First-principles data

Calculations on SrFe2HfO6 (P4/mmm) with PBEsol (remark: doubtful: it includes the strain energy of another functional's geometry) yield a ΔEf of -2.1 eV/atom.
Calculations on TeSe (F-43m) with revPBE+D3(BJ) yield a ΔEf of 0.6 eV/atom.
With PET-MAD-S 1.6 (machine-learned potential), we obtain for Al7GaAs8 (Pm) a ΔEf of -0.6 eV/atom.
With MACE-MPA-0 (machine-learned potential), we obtain for Sc3GaAlN5 (R3m) a ΔEf of -1.4 eV/atom.
Calculations on ZrNb3Si4 (Pmm2) with PBE yield a ΔEf of -0.4 eV/atom.
Experimentally, NaBr (Fm-3m) has a formation enthalpy of -361 kJ/mol (compiled standard enthalpy). Calculations on NaBr (Pm-3m) with PET-MAD-S 1.6 (machine-learned potential) yield a ΔEf of -1.8 eV/atom.
With MACE-MPA-0 (machine-learned potential), we obtain for CoFe (Imma) a ΔEf of 0.1 eV/atom.
Calculations on Lu2Cr4Si3P2 (Ibam) with PBE yield a ΔEf of -0.5 eV/atom.
Calculations on Li2SbBiO6 (R3) with PBEsol yield a ΔEf of -1.5 eV/atom.
With SevenNet-l3i5 (machine-learned potential), we obtain for TaNbMo2P4 (P3m1) a ΔEf of -0.9 eV/atom.
Calculations on Sc2FeBiO6 (R3) with PBE yield a ΔEf of -2.3 eV/atom.
With PBE+U, we obtain for SrCaNi4O8 (Pmmn) a ΔEf of -1.7 eV/atom.
With revPBE, we obtain for CoCuAl2 (P2/m) (remark: doubtful: it includes the strain energy of another functional's geometry) a ΔEf of -0.1 eV/atom.
Calculations on InGa3Al2N6 (P3m1) with PET-MAD-S 1.6 (machine-learned potential) yield a ΔEf of -0.9 eV/atom.
With PBEsol, we obtain for VS2 (Pnnm) a ΔEf of -0.9 eV/atom.
With PBEsol, we obtain for KCuCl2 (P4/mmm) (remark: doubtful: it includes the strain energy of another functional's geometry) a ΔEf of -0.9 eV/atom.
With LDA, we obtain for Ge2SSe (R-3m) (remark: doubtful: it includes the strain energy of another functional's geometry) a ΔEf of -0.3 eV/atom.
With PBEsol, we obtain for TiRuNiGa (P4mm) a ΔEf of -0.6 eV/atom.
Calculations on SnSi2O6 (C222) with PBE (remark: doubtful: it includes the strain energy of another functional's geometry) yield a ΔEf of -2.1 eV/atom.
Calculations on Fe2Pd (P-3m1) with PBEsol yield a ΔEf of 0.1 eV/atom.
With PBE, we obtain for CsGeI2Br (C2) a ΔEf of -1.0 eV/atom.
In the lab, ZnTe (F-43m) shows a formation enthalpy of -28.5 kcal/mol (298 K). With MACE-MPA-0 (machine-learned potential), we obtain for zinc-blende ZnTe a ΔEf of -0.5 eV/atom.
With r²SCAN, we obtain for BaSnHf2O6 (P4/mmm) (remark: doubtful: it includes the strain energy of another functional's geometry) a ΔEf of -3.2 eV/atom.
Calculations on MgZrO3 (C2/m) with SevenNet-0 (machine-learned potential) yield a ΔEf of -2.9 eV/atom.